Computed values

compound, symmetry, system, method, result, experiment
Co3RuSb8, P2/m, -, r2SCAN meta-GGA, mean Bader charge on cobalt atoms -0.19 e; mean Bader charge on ruthenium atoms -0.41 e; mean Bader charge on antimony atoms 0.12 e, -
Rb2SiS3, C2/m, -, r²SCAN+rVV10, silicon electric field gradient (V_zz) -3.66 ×10²¹ V/m²; Si-site field-gradient asymmetry parameter 0.75, -
hexagonal Sc2HfGa6, "P6/mmm, hexagonal", -, r2SCAN meta-GGA, ε_1 at 633 nm 4.5; dielectric loss factor ε″ at 633 nm wavelength 20, -
C8H20BiCuI5N, P-1, -, r²SCAN+rVV10, m*_DOS (electrons) 3.4 m_0; effective conduction band density of states (300 K) 1.6e+20 cm⁻³; energy of the next conduction band above the lowest one 0.00 eV; m_h 9.0 m_0; effective hole mass for density of states calculations 5.7 m_0; valence-band effective DOS at 300 K 3.4e+20 cm⁻³, -
orthorhombic SrNbO2N, "Ima2, orthorhombic", -, r2SCAN meta-GGA, r2SCAN band gap before spin-orbit correction 1.89 eV, "SrNbO2N (perovskite, I4/mcm): band gap 1.8 eV (powder, UV-vis diffuse reflectance spectroscopy)"
trigonal HfTiSbAs, "P-3m1, trigonal", -, r2SCAN meta-GGA, mean imaginary part of the interband dielectric function from 800 to 2500 nm 34, -
orthorhombic Cs2LiCdBr5, "Cmc21, orthorhombic", -, r²SCAN+rVV10, energy spacing of the two uppermost valence bands 0.00 eV, -
hexagonal Sc3CoIn3Sn2, "P-62m, hexagonal", -, r2SCAN meta-GGA, theoretical band gap including spin-orbit coupling 0.00 eV, -
monoclinic KTlZrTe3, "P21/m, monoclinic", -, r²SCAN+rVV10, theoretical smallest direct gap including spin–orbit coupling (SOC) 0.60 eV, -
monoclinic Cs2Cr2USe6, "C2/m, monoclinic", -, r²SCAN+rVV10, formation energy per atom -1.3 eV per atom, -
β-Ni2P2O7, -, -, r²SCAN+U, electron effective mass 6.10 m_0, -
RhPS, P213, -, r²SCAN + spin-orbit coupling, spin splitting ΔE_VB 18 meV; energy separation of the spin-split conduction bands 26 meV, -
Li2Y2PaSe6, C2/m, -, r²SCAN+rVV10, formation energy per atom -1.8 eV per atom, -
monoclinic Li2Fe(AsO4)(CO3), "P21/m, monoclinic", -, r²SCAN+U, mean Bader charge on lithium atoms 0.93 e; mean Bader charge on iron atoms 1.96 e; mean Bader charge on carbon atoms 2.36 e; mean Bader charge on arsenic atoms 2.87 e; mean Bader charge on oxygen atoms -1.29 e, -
monoclinic BaIr(PO4)2, "C2/m, monoclinic", -, r2SCAN meta-GGA, incompressibility 74 GPa, -
hexagonal Ca3CoGa3Ge2, "P-62m, hexagonal", -, r2SCAN meta-GGA, electron occupation of the 4s subshell per germanium atom 1.5; Ge 4s-band center vs. E_F (occupied states) -8.08 eV; electron occupation of the 4p subshell per germanium atom 3.5; Ge 4p-band center vs. E_F (occupied states) -1.94 eV, -
monoclinic Ba8IrPt2Ag, "P2/m, monoclinic", iridium-193 Mössbauer spectra, r2SCAN meta-GGA, Ir isomer shift relative to Ir metal 3.00 mm/s, -
triclinic C13H10F3NO2, "P-1, triclinic", -, r²SCAN+rVV10, m*_DOS (electrons) 9.1 m_0; effective conduction band density of states (300 K) 6.9e+20 cm⁻³; energy of the next conduction band above the lowest one 0.24 eV; m_h 4.6 m_0; effective hole mass for density of states calculations 6.1 m_0; valence-band effective DOS at 300 K 3.8e+20 cm⁻³, -
Hf2AuZn2, P4/mbm, -, r2SCAN meta-GGA, "L* value 76; CIELAB a* (+ red, − green) -3; b* coordinate in CIELAB colour space 2; chroma C* 3", -
RuRhIn2, P4/mmm, -, r2SCAN meta-GGA, indium electric field gradient (V_zz) 3.87 ×10²¹ V/m²; In-site field-gradient asymmetry parameter 0.82; In quadrupolar coupling magnitude 72.3 MHz; frequency of the uppermost In NQR line 11.4 MHz, -
cubic MgRu2Ge, "Fm-3m, cubic", -, r2SCAN meta-GGA, V/N 14 Å^3/atom, -
tetragonal LaRhN, "P42/mmc, tetragonal", -, r2SCAN meta-GGA, elastic modulus c11 311 GPa; elastic modulus c12 113 GPa; elastic modulus c13 74.9 GPa; elastic modulus c33 183 GPa; elastic modulus c44 33.1 GPa; elastic modulus c66 22.1 GPa, -
rhombohedral Na2TlCeI6, "R3, rhombohedral", -, r²SCAN+U, magnetization 0.027 T, -
monoclinic C10H6AgNO2, "C2/c, monoclinic", -, r²SCAN+rVV10, incompressibility 22 GPa, -
hexagonal Hf6PdSn2, "P-62m, hexagonal", -, r2SCAN meta-GGA, interband contribution to ε_2 at 0.5 eV 46; interband contribution to ε_2 at 0.75 eV 26; interband contribution to ε_2 at 1 eV 21; interband contribution to ε_2 at 1.25 eV 19; interband contribution to ε_2 at 1.5 eV 26; interband contribution to ε_2 at 2 eV 20, -
La5PdAg4, P4/mmm, -, r2SCAN meta-GGA, mean Bader charge on lanthanum atoms 1.33 e; mean Bader charge on palladium atoms -1.51 e; mean Bader charge on silver atoms -1.29 e, -
trigonal CaMgPd2Al2, "P-3m1, trigonal", -, r2SCAN meta-GGA, ε_1 at 633 nm -14; dielectric loss factor ε″ at 633 nm wavelength 12, -
orthorhombic La4CuGe3, "Pmm2, orthorhombic", -, r2SCAN meta-GGA, 5d-projected local density of states at the Fermi level per eV per lanthanum atom 0.69; 4f-projected local density of states at the Fermi level per eV per lanthanum atom 0.065; 3d-projected local density of states at the Fermi level per eV per copper atom 0.082; 4s-projected local density of states at the Fermi level per eV per germanium atom 0.019; 4p-projected local density of states at the Fermi level per eV per germanium atom 0.22, -
monoclinic Sr3Ag3Ga, "C2/m, monoclinic", -, r2SCAN meta-GGA, bulk resistivity times mean free path along the axis where the product is largest 42.1 ×10⁻¹⁶ Ω m², -
monoclinic BaMg11Pd, "C2/m, monoclinic", -, r2SCAN meta-GGA, V/N 24 Å^3/atom, -
BaSrAgZn, Amm2, -, r2SCAN meta-GGA, dip position in the reflection spectrum 480 nm; reflectance at the dip 50 %, -
DyCu2Ge2, I4/mmm, -, r2SCAN meta-GGA, V/N 17 Å^3/atom, -